Within PBE+D3(BJ), niobium titanium molybdenum sulfide (NbTi₂MoS₈) (space group #187) (uniaxial strain ε = +1.6% along [112̄0]) is found to have a length of lattice vector c of 23.43 angstrom, a crystallographic density Dx of 4.117 g/cc, a mean nearest-neighbour (NN) spacing of 2.423 angstrom, a d_min(Nb–first shell) of 2.452 angstrom, a maximum first-shell bond length around niobium of 2.464 angstrom and a mean lateral strain ε_lat of -0.406 %.

I-gold(I) bromide was studied in PBE+D3(BJ) (remark: doubtful), where its length of lattice vector c equals 9.139 angstrom, its mean nearest-neighbour (NN) spacing equals 2.453 angstrom, its d_min(Au–first shell) equals 2.453 angstrom and its maximum first-shell bond length around gold equals 2.453 angstrom. Measurements on AuBr (I41/amd) find a = 6.94, c = 9.252 Å (diffraction).

Within PBEsol, rubidium copper manganese sulfide (RbCuMnS₂) (space group #119) (under biaxial strain of -0.5% in the (100) plane) is found to have a length of lattice vector c of 13.36 angstrom, a crystallographic density Dx of 4.445 g/cc, a mean nearest-neighbour (NN) spacing of 2.559 angstrom, a d_min(Cu–first shell) of 2.351 angstrom, a maximum first-shell bond length around copper of 2.356 angstrom and a perpendicular strain ε⊥ along the (100) normal of 0.232 %.

Ag2GaAlO4 (space group P-6m2) (-1.6% biaxial strain in the (10-10) plane) was studied in PBE, where its length of lattice vector c equals 24.49 angstrom, its crystallographic density Dx equals 6.695 g/cc, its mean nearest-neighbour (NN) spacing equals 1.992 angstrom, its d_min(Ag–first shell) equals 2.084 angstrom, its maximum first-shell bond length around silver equals 2.089 angstrom and its perpendicular strain ε⊥ along the (101̄0) normal equals 1.009 %.

24R-SiC (space group R3m) (+0.75% uniaxial strain along [11-20]) was studied in PBE, where its length of lattice vector c equals 60.67 angstrom, its crystallographic density Dx equals 3.158 g/cc, its mean nearest-neighbour (NN) spacing equals 1.895 angstrom, its d_min(C–first shell) equals 1.894 angstrom, its maximum first-shell bond length around carbon equals 1.903 angstrom and its mean lateral strain ε_lat equals -0.108 %. Experiment gives unstrained SiC (21R, R3m) a = 3.08, c = 52.89 Å. Experiment gives unstrained SiC (phase not stated) a density of 3.17 g/cm³ (293 K).

Within PBE, tantalum niobium nitride (Ta₂NbN₃) (space group #174) (under biaxial strain of -2.25% in the (101̄0) plane) is found to have a length of lattice vector c of 2.856 angstrom, a crystallographic density Dx of 12.24 g/cc, a mean nearest-neighbour (NN) spacing of 2.072 angstrom, a d_min(N–first shell) of 2.026 angstrom, a maximum first-shell bond length around nitrogen of 2.171 angstrom and a perpendicular strain ε⊥ along the (101̄0) normal of 1.689 %.

Within r2SCAN, YGa2 (space group P6/mmm) (-3% uniaxial strain along [0001]) is found to have a length of lattice vector c of 4.017 angstrom, a crystallographic density Dx of 6.214 g/cc and a mean nearest-neighbour (NN) spacing of 2.660 angstrom. In experiments on unstrained YGa2 (P6/mmm), a = 4.211, c = 4.112 Å (diffraction).

Within PBE, copper manganese antimonide (CuMnSb) (space group #119) (under biaxial strain of -1% in the (100) plane) is found to have a length of lattice vector c of 5.993 angstrom, a crystallographic density Dx of 7.150 g/cc, a mean nearest-neighbour (NN) spacing of 2.618 angstrom, a d_min(Cu–first shell) of 2.618 angstrom, a maximum first-shell bond length around copper of 2.636 angstrom and a perpendicular strain ε⊥ along the (100) normal of 0.824 %.

Within PBEsol, rubidium silver copper bromide (RbAgCuBr₄) (space group #131) (under biaxial strain of -2% in the (100) plane) is found to have a length of lattice vector c of 9.260 angstrom, a crystallographic density Dx of 4.093 g/cc, a mean nearest-neighbour (NN) spacing of 2.585 angstrom, a d_min(Br–first shell) of 2.413 angstrom, a maximum first-shell bond length around bromine of 2.615 angstrom and a perpendicular strain ε⊥ along the (100) normal of 1.500 %.

Within PBE, the Re-Cr compound Re₂Cr (space group #164) (under biaxial strain of +1.2% in the (101̄0) plane) is found to have a length of lattice vector c of 6.640 angstrom, a crystallographic density Dx of 16.45 g/cc, a mean nearest-neighbour (NN) spacing of 2.670 angstrom, a d_min(Cr–first shell) of 2.670 angstrom, a maximum first-shell bond length around chromium of 2.761 angstrom and a perpendicular strain ε⊥ along the (101̄0) normal of -1.070 %.

scandium indium gallium oxide (ScIn₂GaO₆) (space group #146) (under biaxial strain of -3% in the (101̄0) plane) was studied in PBEsol, where its length of lattice vector c equals 13.75 angstrom, its crystallographic density Dx equals 6.451 g/cc, its mean nearest-neighbour (NN) spacing equals 2.012 angstrom, its d_min(Ga–first shell) equals 1.924 angstrom, its maximum first-shell bond length around gallium equals 2.110 angstrom and its perpendicular strain ε⊥ along the (101̄0) normal equals 2.995 %.

Tl₃SbS₃ (space group #160) (uniaxial strain ε = +1.5% along [112̄0]) was studied in PBEsol, where its length of lattice vector c equals 7.322 angstrom, its crystallographic density Dx equals 7.331 g/cc, its mean nearest-neighbour (NN) spacing equals 2.685 angstrom, its d_min(Sb–first shell) equals 2.455 angstrom, its maximum first-shell bond length around antimony equals 2.458 angstrom and its mean lateral strain ε_lat equals -0.434 %. Experimentally, unstrained Tl3SbS3 (R3m) has a = 9.519, c = 7.364 Å (diffraction).

strontium hafnium ruthenium oxide (Sr₂HfRuO₆) (space group #87) (under biaxial strain of -2% in the (100) plane) was studied in PBE, where its length of lattice vector c equals 7.969 angstrom, its crystallographic density Dx equals 7.124 g/cc, its mean nearest-neighbour (NN) spacing equals 2.112 angstrom, its d_min(Sr–first shell) equals 2.617 angstrom, its maximum first-shell bond length around strontium equals 3.052 angstrom and its perpendicular strain ε⊥ along the (100) normal equals 1.720 %.

Within PBEsol, cadmium zirconate (CdZrO₃) (space group #161) (under biaxial strain of -0.5% in the (101̄0) plane) is found to have a length of lattice vector c of 14.43 angstrom, a crystallographic density Dx of 6.510 g/cc, a mean nearest-neighbour (NN) spacing of 2.087 angstrom, a d_min(Zr–first shell) of 2.052 angstrom, a maximum first-shell bond length around zirconium of 2.161 angstrom and a perpendicular strain ε⊥ along the (101̄0) normal of 0.482 %.

Within r2SCAN, TaNbRu6 (space group P4/mmm) (-0.75% uniaxial strain along [100]) is found to have a length of lattice vector c of 7.749 angstrom, a crystallographic density Dx of 12.57 g/cc, a mean nearest-neighbour (NN) spacing of 2.732 angstrom, a d_min(Ru–first shell) of 2.732 angstrom, a maximum first-shell bond length around ruthenium of 2.747 angstrom and a mean lateral strain ε_lat of 0.288 %.

the Ni-Au-Sn compound Ni₃Au₃Sn₂ (space group #166) (under biaxial strain of +0.75% in the (112̄0) plane) was studied in PBEsol, where its length of lattice vector c equals 23.79 angstrom, its crystallographic density Dx equals 13.11 g/cc, its mean nearest-neighbour (NN) spacing equals 2.585 angstrom, its d_min(Sn–first shell) equals 2.486 angstrom, its maximum first-shell bond length around tin equals 2.902 angstrom and its perpendicular strain ε⊥ along the (112̄0) normal equals -1.110 %.

sodium bismuth sulfide (NaBiS₂) (space group #141) (uniaxial strain ε = +1.2% along [100]) was studied in LDA, where its length of lattice vector c equals 11.42 angstrom, its crystallographic density Dx equals 5.484 g/cc, its mean nearest-neighbour (NN) spacing equals 2.779 angstrom, its d_min(S–first shell) equals 2.774 angstrom, its maximum first-shell bond length around sulfur equals 2.934 angstrom and its mean lateral strain ε_lat equals -0.174 %.

Within PBE, hafnium zirconium oxide (HfZr₄O₁₀) (space group #87) (under biaxial strain of +1% in the (100) plane) is found to have a length of lattice vector c of 5.163 angstrom, a crystallographic density Dx of 6.902 g/cc, a mean nearest-neighbour (NN) spacing of 2.212 angstrom, a d_min(O–first shell) of 2.207 angstrom, a maximum first-shell bond length around oxygen of 2.237 angstrom and a perpendicular strain ε⊥ along the (100) normal of -0.670 %.

Within PBE, the Fe-Ag compound FeAg (space group #166) (under biaxial strain of +0.8% in the (101̄0) plane) is found to have a length of lattice vector c of 13.99 angstrom, a crystallographic density Dx of 8.906 g/cc, a mean nearest-neighbour (NN) spacing of 2.739 angstrom, a d_min(Fe–first shell) of 2.739 angstrom, a maximum first-shell bond length around iron of 2.823 angstrom and a perpendicular strain ε⊥ along the (101̄0) normal of -0.713 %.

Within PBEsol, hafnium titanium oxide (HfTi₃O₈) (space group #115) (under biaxial strain of +1% in the (100) plane) is found to have a length of lattice vector c of 9.890 angstrom, a crystallographic density Dx of 5.150 g/cc, a mean nearest-neighbour (NN) spacing of 1.960 angstrom, a d_min(Hf–first shell) of 1.994 angstrom, a maximum first-shell bond length around hafnium of 2.183 angstrom and a perpendicular strain ε⊥ along the (100) normal of -0.789 %.

B2NSb (space group P-6m2) was studied in rev-vdW-DF2 (remark: doubtful), where its length of lattice vector c equals 7.339 angstrom.

Within PBE, titanium tantalum aluminum carbide (TiTa₈AlC₆) (space group #187) (uniaxial strain ε = -1% along [112̄0]) is found to have a length of lattice vector c of 24.74 angstrom, a crystallographic density Dx of 12.71 g/cc, a maximum first-shell bond length around titanium of 3.129 angstrom and a mean lateral strain ε_lat of 0.278 %.

Within r2SCAN, cadmium zinc sulfide (Cd₂ZnS₃) (space group #119) (uniaxial strain ε = +1% along [100]) is found to have a length of lattice vector c of 17.22 angstrom, a crystallographic density Dx of 4.566 g/cc, a mean nearest-neighbour (NN) spacing of 2.451 angstrom, a d_min(Cd–first shell) of 2.535 angstrom, a maximum first-shell bond length around cadmium of 2.538 angstrom and a mean lateral strain ε_lat of -0.338 %.

Within PBEsol, strontium titanium molybdenum oxide (Sr₃TiMoO₇) (space group #107) (uniaxial strain ε = +0.8% along [100]) is found to have a length of lattice vector c of 20.48 angstrom, a crystallographic density Dx of 5.503 g/cc, a mean nearest-neighbour (NN) spacing of 2.106 angstrom, a d_min(Mo–first shell) of 1.946 angstrom, a maximum first-shell bond length around molybdenum of 2.059 angstrom and a mean lateral strain ε_lat of -0.184 %.

TiGeO₄ (space group #115) was studied in PBE (remark: doubtful), where its length of lattice vector c equals 5.595 angstrom.

Within rev-vdW-DF2, W₂SeTe₃ (space group #156) (remark: doubtful) is found to have a length of lattice vector c of 13.86 angstrom.

Within PBEsol, Ba2TiTaO6 (space group P4/mmm) (-1.2% biaxial strain in the (100) plane) is found to have a length of lattice vector c of 7.996 angstrom, a crystallographic density Dx of 7.675 g/cc, a mean nearest-neighbour (NN) spacing of 2.153 angstrom, a d_min(O–first shell) of 1.990 angstrom, a maximum first-shell bond length around oxygen of 2.033 angstrom and a perpendicular strain ε⊥ along the (100) normal of 0.709 %.

Within PBEsol, PbGeSi₁₄ (space group #111) (under biaxial strain of -2% in the (100) plane) is found to have a length of lattice vector c of 10.84 angstrom, a crystallographic density Dx of 3.387 g/cc, a mean nearest-neighbour (NN) spacing of 2.359 angstrom, a d_min(Ge–first shell) of 2.366 angstrom, a maximum first-shell bond length around germanium of 2.366 angstrom and a perpendicular strain ε⊥ along the (100) normal of 1.684 %.

Zn2SSe (space group P-4m2) (-1% uniaxial strain along [100]) was studied in PBEsol, where its length of lattice vector c equals 5.531 angstrom, its crystallographic density Dx equals 4.852 g/cc, its mean nearest-neighbour (NN) spacing equals 2.355 angstrom, its d_min(Zn–first shell) equals 2.332 angstrom and its maximum first-shell bond length around zinc equals 2.424 angstrom.

cadmium mercury selenide (Cd₄HgSe₅) (space group #119) (under biaxial strain of +1% in the (100) plane) was studied in r2SCAN, where its length of lattice vector c equals 30.94 angstrom, its crystallographic density Dx equals 5.911 g/cc, its mean nearest-neighbour (NN) spacing equals 2.668 angstrom, its d_min(Cd–first shell) equals 2.663 angstrom, its maximum first-shell bond length around cadmium equals 2.672 angstrom and its perpendicular strain ε⊥ along the (100) normal equals -0.997 %.

Within PBEsol, the Zr-Fe-Ga compound Zr₂Fe₃Ga (space group #194) (under biaxial strain of +2.4% in the (101̄0) plane) is found to have a length of lattice vector c of 8.248 angstrom, a crystallographic density Dx of 7.899 g/cc, a mean nearest-neighbour (NN) spacing of 2.566 angstrom, a d_min(Fe–first shell) of 2.378 angstrom, a maximum first-shell bond length around iron of 2.965 angstrom and a perpendicular strain ε⊥ along the (101̄0) normal of -1.563 %.

Within PBEsol, L10 CuNi (space group #123) (uniaxial strain ε = +2% along [100]) is found to have a length of lattice vector c of 3.496 angstrom, a crystallographic density Dx of 9.346 g/cc, a mean nearest-neighbour (NN) spacing of 2.470 angstrom, a d_min(Cu–first shell) of 2.470 angstrom, a maximum first-shell bond length around copper of 2.515 angstrom and a mean lateral strain ε_lat of -0.689 %.